Calculated properties

formula & symmetry & system & functional & remark & result & observed \\
\hline
HfSnS2Se2 & P2/m, #10 & - & PBE+D3(BJ) & - & cell volume per atom 23.8 Å³/atom & - \\
BiSbSeTe2 & Cm & - & r²SCAN+D3(BJ) & - & theoretical largest energy gap near the Fermi level 0.305 eV; theoretical HOMO-LUMO gap 0.305 eV & - \\
Si2CGe & P-4m2, #115 & - & SCAN & - & near-Fermi-level density of states (DOS, window half-width ≈ 0.4 eV) 0.091 states/eV per atom & - \\
MgGe2O5 & Pc, #7 & point defect P_{O} (site 2 of 10), substituted fraction x = 1/20 & DFT (PBE) & - & substitutional energy 4.93 eV & - \\
In2GaPAs2 & P3m1 & (11-20) surface, 4.2 Å film & DFT (PBEsol) & - & mean nearest-neighbour distance 2.454 angstrom; vertical distance between the film's topmost and bottommost nuclei 2.822 angstrom; minimum interatomic distance 2.398 angstrom & - \\
HfPt2SSe5 & Cm, #8 & 2D slab, 1-layer slab & HSE06@PBE & doubtful & ionisation energy 5.87 eV & - \\
FeNiB2 & - & (010) slab, thickness t ≈ 9 Å (ordered-cell indices), Co substitution at the outermost Fe sites & DFT (r2SCAN) & - & theoretical bandgap energy 0.00 eV & - \\
HgSnN2 & P3m1, #156 & - & DFT (PBEsol) & - & a-axis lattice constant 3.529 angstrom; cell length c 5.985 angstrom; density 8.934 g/cc; mean nearest-neighbour distance 2.102 angstrom; minimum interatomic distance 2.006 angstrom & - \\
ordered Ga0.5Al0.5P0.75As0.25 & Pmm2, #25 & - & PBE+D4 & - & cell volume per atom 20.9 Å³/atom & - \\
ordered CaCl1.5Br0.5 & P-6m2, #187 & (11-20) surface plane, 9.4-Å-thick slab & PBE0@PBE & - & theoretical E_g^dir 6.101 eV & - \\
SrPtAs & P63/mmc & (11-20) surface, 6.4 Å film & PW91 & - & WF 3.67 eV & - \\
alpha-WP2 & - & - & DFT (r2SCAN) & - & a-axis lattice constant 8.485 angstrom; b-axis length 3.189 angstrom; cell length c 7.474 angstrom & a = 8.49, b = 3.162, c = 7.456 Å (alpha, monoclinic OsGe2-type, single crystal, single-crystal X-ray diffraction, on the paper's own axes) \\
Ge2BiSbTe2Se3 & Cm, #8 & - & DFT (PBEsol) & - & cell volume per atom 27.9 Å³/atom & - \\
Zn2SeTe & P3m1 & (11-20) surface, 6.2 Å film & GLLB-SC & - & theoretical E_g^dir 3.668 eV & bulk ZnSe0.5Te0.5 (alloy, F-43m): band gap 2.12 eV \\
PbSn3O8 & Cmmm & - & SevenNet-0 (machine-learned potential) & without LO-TO splitting & top zone-centre optical mode 665 cm-1 & - \\
corderoite (Hg3S2Cl2) & I213 & Se substituting for Cl, 25% Se & DFT (r2SCAN) & - & net magnetic moment of the simulation cell (spin only) 1 Bohr magnetons; maximum local spin moment 0.471 Bohr magnetons & - \\
luzonite Al0.25Ga0.75As & - & - & DFT (PBE) & - & cell volume per atom 23.7 Å³/atom & - \\
wurtzite LiBr & P63mc, #186 & (10-10) surface plane, 10.7-Å-thick slab & DFT (PBE) & doubtful: it includes the strain energy of another functional's geometry & γ_surf 0.17 J m⁻² & - \\
ordered Hf0.5Zr0.25Ti0.25O2 & Cm, #8 & - & DFT (PBEsol) & - & theoretical largest energy gap near the Fermi level 2.865 eV; theoretical HOMO-LUMO gap 2.865 eV & - \\
In3PAsSb & - & (100) slab, ~9 Å thick ({100} of the parent tetragonal lattice), outermost As replaced by Bi & HSE06@PBE & - & E_vac − E_CBM 3.81 eV & - \\
Cs4CaPbSn2Br12 & I4/mmm, #139 & - & DFT (PBE) & - & cell volume per atom 41.0 Å³/atom & - \\
ε-Cu3Sn & Pmmn & - & DFT-LDA & - & near-Fermi-level density of states (DOS, window half-width ≈ 0.4 eV) 0.251 states/eV per atom & - \\
RbZn4As3 & P4/mmm & - & DFT (PBEsol) & - & a-axis lattice constant 4.137 angstrom; cell length c 10.24 angstrom & a = 4.171, c = 10.355 Å (200 K, diffraction) \\
ZrSnTe4 & P-3m1, #164 & point defect Al_{Sn}, substituted fraction x = 1/4 & r²SCAN+D3(BJ) & doubtful & cell length c 13.52 angstrom & - \\
PtNiAl2 & P21, #4 & (100) surface plane, 4.7-Å-thick slab & DFT (PBE) & - & near-Fermi-level density of states (DOS, window half-width ≈ 0.2 eV) 0.556 states/eV per atom & - \\
TiTaVN3 & C2, #5 & - & PET-OMAD-S (machine-learned potential) & - & cell volume per atom 9.5 Å³/atom & - \\
PdPb2 & I4/mcm, #140 & - & MACE-MPA-0 (machine-learned potential) & - & cell volume per atom 24.3 Å³/atom & volume 22.95 Å³/atom (diffraction) \\
ordered Sn0.5Ge0.25Si0.25 & R3m, #160 & (11-20) surface plane, 4.3 Å thick hydrogen-passivated film & HSEsol & - & ionisation energy 5.36 eV & - \\
ordered MoSe0.5Te1.5 & P21/m, #11 & 2D slab, 1-layer slab & rev-vdW-DF2 & - & mean nearest-neighbour distance 2.633 angstrom; out-of-plane distance between the outermost atoms 3.704 angstrom; a-axis lattice constant 3.477 angstrom; b-axis length 6.015 angstrom & - \\
In4Al2P3As3 & Cm, #8 & - & TPSS & - & enthalpy of formation -0.29 eV/atom & - \\
Cr & - & (001) slab, ~10 Å thick, outermost Cr replaced by Mn & DFT-LDA & doubtful & near-Fermi-level density of states (DOS, window half-width ≈ 0.2 eV) 0.790 states/eV per atom; spin polarization ratio near the Fermi energy -2.40 %; maximum local spin moment 3.054 Bohr magnetons & - \\
HfSnSi2O8 & I-4, #82 & - & HSE06@PBE & - & theoretical bandgap energy 4.89 eV & - \\